Computed values

When TiCr2 (P63/mmc) is measured, the volume is 14.05 Å³/atom (diffraction). At the BEEF-vdW level, C14 TiCr2 shows a cell volume per atom of 13.5 Å^3/atom. When OsSb2 (Pnnm) is measured, the volume is 20.95 Å³/atom (diffraction). According to SCAN, marcasite-type OsSb2 has a cell volume per atom of 21.3 Å^3/atom. According to r2SCAN0, Nb2CAs MAX phase in P6_3/mmc, #194 has a cell volume per atom of 14.1 Å^3/atom. In experiments on OsAs2 (Pnnm), the volume is 16.82 Å³/atom (diffraction). According to r²SCAN, omeiite (OsAs2) in Pnnm, #58 has a cell volume per atom of 17.1 Å^3/atom. Measurements on AlCl3 (C2/m) find a volume of 22.09 Å³/atom (diffraction). According to PBE, AlCl3 in C2/m, #12 has a cell volume per atom of 26.8 Å^3/atom. Measurements on TiB2 (P6/mmm) find a volume of 8.59 Å³/atom (diffraction). According to r2SCANh, AlB2-type TiB2 in P6/mmm has a cell volume per atom of 8.4 Å^3/atom. In the lab, Cs2NaFeCl6 (Fm-3m) shows a volume of 27.64 Å³/atom (300 K, diffraction). According to PBE0, double perovskite Cs2NaFeCl6 has a cell volume per atom of 28.4 Å^3/atom. When MgTi2O5 (Cmcm) is measured, the volume is 11.37 Å³/atom (diffraction). According to revTPSS, karrooite (MgTi2O5) in Cmcm, #63 has a cell volume per atom of 11.5 Å^3/atom. As measured, TiRh3 (Pm-3m) has a volume of 13.96 Å³/atom (diffraction). At the PBE0 level, TiRh3 in Pm-3m, #221 shows a cell volume per atom of 13.8 Å^3/atom. When Mg2Si (Fm-3m) is measured, the volume is 21.34 Å³/atom (diffraction). According to PBEsol, at 300 K with vibrations, on the crystal relaxed again in that, Mg2Si in Fm-3m, #225 has a cell volume per atom of 21.4 Å^3/atom. In experiments on Ba2V4Te3O18 (C2/c), the volume is 15.09 Å³/atom (293 K, diffraction). According to PBE0, Ba2V4Te3O18 in C2/c, #15 has a cell volume per atom of 15.7 Å^3/atom. Measurements on KF (Fm-3m) find a volume of 19.11 Å³/atom (diffraction). According to PBE+D3, carobbiite (KF) has a cell volume per atom of 19.1 Å^3/atom.